Simulation summary

Task: estimate the PBE+D3 result for Ga8Se7S in P3m1 (-1.2% biaxial strain in the (0001) plane).
Answer: computed electronic band gap 1.19 eV

Task: estimate the PBE result for Sr2TiSnO6 in P4/mmm.
Answer: me* 0.68 m₀

Q: What does PBEsol give for Sr3HfTiO7 in I4mm?
A: The directionally averaged hole effective mass (harmonic mean) is 1.380 m₀.

Task: estimate the MACE-MPA-0 (machine-learned potential) result for ordered Hf0.5Ti0.5NiSi2 in Pm (+2% [100] uniaxial strain).
Answer: ΔE vs. the undeformed cell 2.653 meV per atom and applied uniaxial stress (σ > 0 for tension) 3.001 GPa

Task: estimate the PET-MAD-S 1.6 (machine-learned potential) result for YScIn2N4 in Pmmm (+2% [001] uniaxial strain).
Answer: minimum optical phonon frequency ω_min at the Γ point (imaginary modes negative) 107.0 1/cm

Q: What does PBEsol give for TiNbRu4IrAl3 in Amm2 (ε_biax = -2.25% in the (100) plane, all other strains zero)?
A: The ΔE vs. the undeformed cell is 26.46 meV per atom and the ⟨σ∥⟩ (tension positive) is -13.65 GPa.

Task: estimate the PBEsol result for Pt3PdSi4 in Pm (lattice fixed to that of Pt3NiSi4).
Answer: density of states within about 0.2 eV of the Fermi energy 0.220 states/eV per atom

Task: estimate the PET-OMAD-S (machine-learned potential) result for ordered PdGe0.5Si0.5 in P2_1 (remark: doubtful: it relaxed to a cell whose proportions differ from the given one's by over 8%).
Answer: mean atomic volume 14.8 Å3/atom

Task: estimate the MACE-MPA-0 (machine-learned potential) result for 2H-Si0.5Ge0.5.
Answer: Voigt–Reuss–Hill shear modulus 46.43 GPa, E_Hill 116.0 GPa and ΔE (vs. Pmna phase) 21.99 meV per atom

Q: What does PBEsol give for Li2NiH4 in I4/mmm (lattice fixed to that of Li2PdH4)?
A: The avg. NN distance rNN is 1.713 Å and the mean Ni-site bond distance (CN = 4) is 1.521 Å.

Q: What does revPBE give for Zn2SbI in P-6m2 (at 0.5 GPa)?
A: The computed electronic band gap is 0.00 eV.

Q: What does PBE give for Au2In2SnSb in P-4m2?
A: The density of states within about 0.2 eV of the Fermi energy is 0.391 states/eV per atom.

When CoPt (P4/mmm) is measured, the ordered moment is 1.7 μB (for Co, on a powder).
Q: What does PBEsol give for L10 CoPt?
A: The density of states within about 0.2 eV of the Fermi energy is 1.160 states/eV per atom, the mean Fermi velocity ⟨vF⟩ is 3.691 10⁵ m/s, the DOS spin polarization near EF is -67.27 % and the maximum local spin moment is 1.995 Bohr magnetons.

Q: What does r2SCAN+rVV10 give for ordered WS0.75SeTe0.25 in Cm?
A: The directionally averaged hole effective mass (harmonic mean) is 0.854 m₀.

Q: What does PBEsol give for WAl2 in I4/mmm?
A: The ρ is 8.686 g/cc, the avg. NN distance rNN is 2.681 Å, the a is 3.220 Å, the c is 8.768 Å and the mean W-site bond distance (CN = 14) is 2.876 Å.

Q: What does PBEsol give for Ti2NbCo4Al5 in Pm (-0.75% isotropic strain within the (100) plane)?
A: The maximum first-shell Nb–neighbour separation r_max is 2.745 Å and the strain perpendicular to the (100) plane is 0.698 %.

Q: What does PBEsol give for WSiGe in P3_212 (uniaxially strained by +1.5% along [0001], zero transverse strain) (remark: without LO-TO splitting)?
A: The maximum zone-center phonon frequency (no LO-TO splitting) is 340 1/cm.

Q: What does PBE0@PBE give for HfZrO4 in P21 (+2.4% biaxial strain in the (010) plane)?
A: The computed direct gap Eg,dir is 6.541 eV.

Task: estimate the LAK result for CdSnSe2 in P4mm (remark: doubtful).
Answer: density of states within about 0.2 eV of the Fermi energy 0.087 states/eV per atom

Q: What does MACE-MPA-0 (machine-learned potential) give for Ta8N5 in P4/mmm?
A: The mean atomic volume is 12.5 Å3/atom.

Task: estimate the PBEsol result for FeNi3B4 in Pm.
Answer: density of states within about 0.2 eV of the Fermi energy 0.421 states/eV per atom, DOS spin polarization near EF -7.42 % and maximum local spin moment 0.596 Bohr magnetons

Task: estimate the PBE result for MnFePtNi in Pmmm (uniaxially strained by +2.4% along [100], zero transverse strain).
Answer: density of states within about 0.2 eV of the Fermi energy 1.087 states/eV per atom, DOS spin polarization near EF -44.55 %, maximum local spin moment 3.394 Bohr magnetons, ΔE vs. the undeformed cell 5.838 meV per atom and applied uniaxial stress (σ > 0 for tension) 5.932 GPa

Task: estimate the r2SCAN+rVV10 result for ordered PbZr0.5Ti0.5O3 in P4/mmm (at 7.5 GPa).
Answer: me* 0.77 m₀

Task: estimate the r2SCAN result for Y2InGaO6 in P-6m2 (remark: doubtful: it includes the strain energy of another functional's geometry).
Answer: heat of formation -2.90 eV atom⁻¹

Task: estimate the PET-OMat-S (machine-learned potential) result for Co3Ni3Cd2N2 in Pmmm (+4.5% [100] uniaxial strain).
Answer: ΔE vs. the undeformed cell 14.54 meV per atom and applied uniaxial stress (σ > 0 for tension) 8.881 GPa

Q: What does PBE give for Sr2TiRuO6 in I4/m?
A: The a is 5.570 Å, the c is 7.889 Å, the ρ is 5.702 g/cc, the avg. NN distance rNN is 2.114 Å, the shortest O nearest-neighbour distance is 1.961 Å and the maximum first-shell O–neighbour separation r_max is 1.983 Å.

Task: estimate the rigid-ion Morse (force field) result for ordered SrZr0.5Ti0.5O3 in Amm2 (remark: doubtful; without LO-TO splitting).
Answer: maximum zone-center phonon frequency (no LO-TO splitting) 963 1/cm

Q: What does PBEsol give for AgCu4NiSn2 in Pm (+1.6% biaxial strain in the (010) plane)?
A: The mean atomic volume is 14.5 Å3/atom.

Task: estimate the MS2 result for GeSc2Se2Te2 in C2 (remark: doubtful: it includes the strain energy of another functional's geometry).
Answer: heat of formation -1.04 eV atom⁻¹

Task: estimate the PET-OMat-S (machine-learned potential) result for LaRhSn3 in I4mm (remark: without LO-TO splitting).
Answer: maximum zone-center phonon frequency (no LO-TO splitting) 223 1/cm

Q: What does PBE+D3(BJ) give for NaGa4 in I4/mmm (-1.2% isotropic strain within the (001) plane)?
A: The density of states within about 0.2 eV of the Fermi energy is 0.200 states/eV per atom, the ΔE vs. the undeformed cell is 1.968 meV per atom and the ⟨σ∥⟩ (tension positive) is -1.296 GPa.

Task: estimate the RPBE result for Na6MnTe4 in P6_3mc (spin-unpolarized) (remark: doubtful: it includes the strain energy of another functional's geometry).
Answer: energy referenced to the solution from a ferromagnetic initial guess 3377 meV per Mn atom